Calculated properties

- Co<sub>2</sub>Be<sub>7</sub>Si<sub>2</sub> (Cm, monoclinic): PBE volume 8.9 Å³/atom
- (SBr<sub>2</sub>)(POBr<sub>3</sub>) (P1, triclinic): r2SCAN+D4 volume 30.8 Å³/atom
- TlCu<sub>2</sub>O<sub>2</sub> (Imma, orthorhombic): HSE06+D3 volume 14.5 Å³/atom; vs lab value: volume 14.99 Å³/atom (diffraction)
- PbCl2-type BaBrCl (Pnma): r2SCAN0 volume 31.4 Å³/atom
- AlWO<sub>4</sub> (C2/m, monoclinic): r2SCANh volume 9.8 Å³/atom; vs lab value: volume 9.78 Å³/atom (diffraction)
- Rb2NaBiF6 (Fm-3m): HSE06 volume 18.7 Å³/atom; vs lab value: volume 18.24 Å³/atom (diffraction)
- V2O5 (Fdd2): r2SCAN volume 19.4 Å³/atom; vs lab value: V2O5 (Pmmn): volume 12.80 Å³/atom (292 K, diffraction)
- SiB<sub>6</sub> (R-3m, rhombohedral): PBE volume 9.3 Å³/atom; vs lab value: SiB6 (Pm-3m): volume 10.06 Å³/atom (diffraction)
- RbBaVSe<sub>4</sub> (P2<sub>1</sub>/m, monoclinic): PBE volume 34.0 Å³/atom
- Mn4OSe3 (I-42m): BEEF-vdW volume 21.5 Å³/atom
- Cs<sub>2</sub>SrThO<sub>4</sub> (P2/m, monoclinic): r2SCAN volume 21.0 Å³/atom
- LiMo2S4F (P3m1): r2SCAN+rVV10 volume 16.1 Å³/atom
- MoTe2 (Pmn21): r2SCAN+rVV10 volume 26.1 Å³/atom; vs lab value: MoTe2 (P63/mmc): volume 24.96 Å³/atom (diffraction)
- alpha-NaFeO2-type KBiS<sub>2</sub>: r2SCAN+rVV10 volume 26.8 Å³/atom; vs lab value: volume 27.18 Å³/atom (293 K, diffraction)
- Ta4W3Os2Cu (R-3m): PBE volume 16.2 Å³/atom
- Mn<sub>3</sub>VO<sub>4</sub> (Pm-3m, cubic): PBE+U volume 11.2 Å³/atom